NaAlS2 (I4/mcm, tetragonal); r²SCAN; clamped-ion dielectric permittivity ε(∞): 4.31
MgTiCl6 (R3), gap: G0W0, wavelength: 238, thickness: 500; r2SCAN+rVV10 with independent particles and G0W0's gap, where absorption reaches 1 per μm; photon energy at which the absorption coefficient reaches 1 μm⁻¹: 4.44 eV
Cs8Hf4AsF21 (P321, trigonal); r²SCAN; net spin moment: 0.0 μB/atom
Cs2RbCuS2 (P42/mnm, tetragonal); r2SCAN+rVV10; mean atomic volume: 38 Å³/atom
Pr3TiSb5 (P63/mcm, hexagonal); r2SCAN+rVV10; majority-minus-minority spin polarisation of the current: 0.0 %; RMS Fermi velocity v_F,rms: 5.44 10⁵ m/s; ω_p,min over all directions: 2.07 eV; resistivity–mean free path product: 30.8 10⁻¹⁶ Ω m²; product of bulk resistivity and mean free path along the most favourable axis: 16.7 10⁻¹⁶ Ω m²; ρ_0λ along the worst transport axis: 53.3 10⁻¹⁶ Ω m²
KBa3F6 (P-3m1, trigonal), nonmagnetic calculation; rev-vdW-DF2; mean atomic volume: 26 Å³/atom
Li4CuCl5 (Cmmm, orthorhombic); r2SCAN+rVV10; average electron effective mass: 0.52 m_e
NaUO3 (Pnma); r²SCAN; maximum atomic magnetic moment μ_max: 0.91 Bohr magnetons; magnetisation μ_0M: 0.00 T; energy of the lowest non-ferromagnetic order relative to the ferromagnetic state: -10 meV per magnetic atom; vs measured: ordered moment = 0.2 μB (for U, low-temperature neutron powder diffraction)
CuTlSi2As4 (I-4, tetragonal); HSE06; E_f: -0.1 eV atom⁻¹
LiBi2NbO6 (R3, rhombohedral); G0W0 with spin-orbit coupling; calculated band gap: 4.0 eV
Na3TmTl4 (I-4m2, tetragonal); r²SCAN; E_f: -0.2 eV atom⁻¹
LiIn2AlF6 (Fm-3m, cubic); r²SCAN (remark: without LO-TO splitting); ω_max(Γ): 531 cm⁻¹
Hg3Ta2O2F8 (P1, triclinic); r2SCAN+rVV10 with independent particles and HSE06's gap, at long wavelengths; IPA birefringence Δn(0) in the static limit: 0.843; independent-particle refractive index in the long-wavelength limit: 2.13
Sb4O5 (I-4m2); r²SCAN; E_f: -1.3 eV atom⁻¹
thallium indium diselenide (I4/mcm, tetragonal); HSE06+D3; net spin moment: 0.0 μB/atom
antimony(III) chloride (Pnma, orthorhombic); HSE06; calculated minimum direct band gap: 4.60 eV